RuRhGa2 (space group Fm-3m) by DFT (LDA) => bulk modulus 230 GPa
KIn2CSb (space group P4mm), biaxial ε_∥ = +1.5%, (001) plane by DFT (LDA) (remark: doubtful) => average DOS within approximately ±0.2 eV of the Fermi level 0.331 states/eV per atom
corundum-type Ti2O3 (space group R-3c), on the lattice of Fe2O3 by DFT-r2SCAN (remark: doubtful) => average DOS within approximately ±0.2 eV of the Fermi level 0.293 states/eV per atom
Ca2SbF (space group R-3m) by DFT (LDA) (remark: doubtful) => harmonic average of the effective mass of holes over crystal directions 0.468 m_e
HfNbO4 (space group P21212) by DFT-r2SCAN => E_f -3.3 eV atom⁻¹
Hf2TaTiO8 (space group Pmm2) by WC => maximum local spin moment 0.796 μ_B
W2CoNi (space group Fm-3m), under 6 GPa by DFT-PBEsol (remark: doubtful) => a-axis lattice constant 5.886 Å, ρ 15.80 g/cm^3, nearest-neighbor distance averaged over all atoms 2.549 Å
low-cristobalite GaPO4 by DFT-PBEsol => average volume per atom 14 Å^3/atom; vs observed: volume 13.89 Å³/atom (diffraction)
ordered CuCl0.25I0.75 (space group Cm), under 0.5 GPa by DFT-PBEsol => longest Cl bond length in the first coordination shell 2.400 Å, ΔV/V_0 -1.001 %
TiCrN2 (space group P3m1), ε_[0001] = +0.75%, uniaxial by PET-OMat-S (machine-learned potential) => average volume per atom 11 Å^3/atom
Mg4SiGe (space group R-3m), +1.6% biaxial strain in the (0001) plane, other dimensions held by PET-MAD-S 1.6 (machine-learned potential) => energy difference ΔE with respect to the unstrained lattice 4.761 meV per atom, ⟨σ_∥⟩ (tension positive) 2.130 GPa
SiO2 (space group Ima2), +1.5% biaxial strain in the (001) plane by revPBE+D3 (remark: doubtful: it relaxed to a cell whose proportions differ from the given one's by over 8%) => average volume per atom 17 Å^3/atom; vs observed: unstrained SiO2 (P3221): volume 12.56 Å³/atom (298 K, diffraction)
LiBSiO4 (space group I-4) by SevenNet-l3i5 (machine-learned potential) => E_f -2.6 eV atom⁻¹
Y2CoSn8 (space group P4/mmm) by DFT (LDA) => average DOS within approximately ±0.4 eV of the Fermi level 0.550 states/eV per atom
Li8Se3O (space group Pm-3m) by RPBE => average volume per atom 16 Å^3/atom
RuCo2Ni (space group P3m1) by DFT-PBEsol => E_f 0.1 eV atom⁻¹
K2TaF4Cl2 (space group P4/mmm) by MACE-MPA-0 (machine-learned potential) => lowest optical phonon frequency at Γ (imaginary shown as negative) 36.72 cm⁻¹
PbSi2Ge3 (space group Cm), biaxial ε_∥ = +1.5%, (100) plane by DFT-PBEsol => longest Pb bond length in the first coordination shell 2.714 Å, out-of-plane strain ε_⊥ for the (100) orientation -1.371 %
Hf3Zr2C2N3 (space group Cm) by DFT (LDA) => average DOS within approximately ±0.2 eV of the Fermi level 0.242 states/eV per atom
KLaHf2Se6 (space group P4/mmm) by DFT-PBE => E_f -1.3 eV atom⁻¹
MnO2 (space group P4_2nm) by LAK => conduction-band effective mass 1.26 m_e
Ba2ZrPbO6 (space group Fm-3m), biaxial ε_∥ = -1%, (001) plane by r²SCAN+rVV10 => computed minimum vertical band gap 2.619 eV
δ′-NbN (space group P63/mmc) by PET-OMAD-S (machine-learned potential) => elastic tensor component C44 187.5 GPa, Poisson's ratio from the Hill-averaged bulk and shear moduli 0.256, longitudinal sound speed in the polycrystalline material 7.846 km s⁻¹, aggregate shear-wave velocity V_S 4.494 km s⁻¹, elastic Debye temperature θ_D 679.9 K; vs observed: NbN (hexagonal epsilon-NbN, P63/mmc): Poisson's ratio 0.272 (ceramic, 300 K, ultrasonic interferometry), longitudinal speed of sound 8.77 km/s (ceramic, 300 K, ultrasonic interferometry), transverse speed of sound 4.91 km/s (ceramic, 300 K, ultrasonic interferometry), Debye temperature 738 K (ceramic, 300 K, from elastic constants, ultrasonic interferometry)
Nb2Mo2SSe7 (space group P3m1) by PBE+rVV10L (remark: doubtful: it includes the strain energy of another functional's geometry) => E_f -0.8 eV atom⁻¹
PdS2 (space group Pbca), +1% biaxial strain in the (001) plane by vdW-DF-cx (remark: doubtful) => average DOS within approximately ±0.4 eV of the Fermi level 0.260 states/eV per atom
Ge7SeTe6 (space group R3), (0001)-plane biaxial strain: -3.6%, cell clamped out of plane by DFT-r2SCAN (remark: doubtful) => energy difference ΔE with respect to the unstrained lattice 27.72 meV per atom
cubic SrMoO3 by DFT-PBE => ρ 6.029 g/cm^3, nearest-neighbor distance averaged over all atoms 2.163 Å, a-axis lattice constant 3.996 Å, average distance from the Sr site to its 12 nearest neighbors 2.825 Å; vs observed: density 6.127 g/cm³ (cubic perovskite, theoretical density), a = 3.976 Å (cubic perovskite)
Ga2AlP2As (space group P3m1) by DFT-PBEsol => bulk modulus 80 GPa
rock-salt CdS (space group Fm-3m), started as rocksalt by LDA (VWN) (remark: doubtful: it includes the strain energy of another functional's geometry) => energy relative to zinc blende 70.93 meV per atom
MoSSe, sheet, biaxial strain ε_∥ = +2% by PBE0@PBE => computed energy gap 2.6 eV
NbZr2O6 (space group I4/mmm) by revPBE => average DOS within approximately ±0.2 eV of the Fermi level 0.514 states/eV per atom
B2NAs (space group P-4m2), ε_[001] = -1%, uniaxial by GFN1-xTB (tight binding) => average volume per atom 10 Å^3/atom